Computed values

[r²SCAN] orthorhombic BeLiB14 [Imma] (remark: has imaginary modes; without LO-TO splitting): highest zone-center phonon = 1118 cm⁻¹
[r²SCAN] Sr2YBiO6 [P21/c] (remark: without LO-TO splitting): highest zone-center phonon = 666 cm⁻¹
[r²SCAN] orthorhombic MnSrN3 [Cmcm] (remark: has imaginary modes; without LO-TO splitting): highest zone-center phonon = 1372 cm⁻¹
[r²SCAN] monoclinic AgGe2As3 [Cc] (remark: without LO-TO splitting): highest zone-center phonon = 275 cm⁻¹
[r²SCAN+rVV10] monoclinic MgSb2Se4 [C2/m] (remark: without LO-TO splitting): highest zone-center phonon = 248 cm⁻¹
[r²SCAN] Zr6FeGa2 [P-62m] (remark: without LO-TO splitting): highest zone-center phonon = 215 cm⁻¹
[r²SCAN+U] rhombohedral ScNi2SbO6 [R3] (remark: without LO-TO splitting): highest zone-center phonon = 708 cm⁻¹; vs measured: highest zone-centre phonon 723 cm⁻¹ (polycrystal, unpolarised Raman)
[r²SCAN+rVV10] monoclinic Sb3AsSe6 [P2_1/m] (remark: without LO-TO splitting): highest zone-center phonon = 249 cm⁻¹
[r²SCAN] tetragonal Pb2BaIF5 [P4/nmm] (remark: without LO-TO splitting): highest zone-center phonon = 372 cm⁻¹
[r²SCAN] svyatoslavite (CAS2) (remark: without LO-TO splitting): highest zone-center phonon = 1120 cm⁻¹
[r²SCAN+U] tetragonal MnZnO2 [I-42d] (remark: without LO-TO splitting): highest zone-center phonon = 530 cm⁻¹
[r²SCAN] ZrCuSiAs-type MnLaAsO (remark: without LO-TO splitting): highest zone-center phonon = 427 cm⁻¹
[r²SCAN] orthorhombic FeZrP [Pnma] (remark: without LO-TO splitting): highest zone-center phonon = 378 cm⁻¹
[r²SCAN+U] tetragonal CrLaSrO4 [I4mm] (remark: without LO-TO splitting): highest zone-center phonon = 634 cm⁻¹
[r²SCAN+U] orthorhombic CoLi3Na2O4 [Pnnm] (remark: without LO-TO splitting): highest zone-center phonon = 722 cm⁻¹
[r²SCAN] tetragonal Pt2YSi2 [P4/nmm] (remark: without LO-TO splitting): highest zone-center phonon = 393 cm⁻¹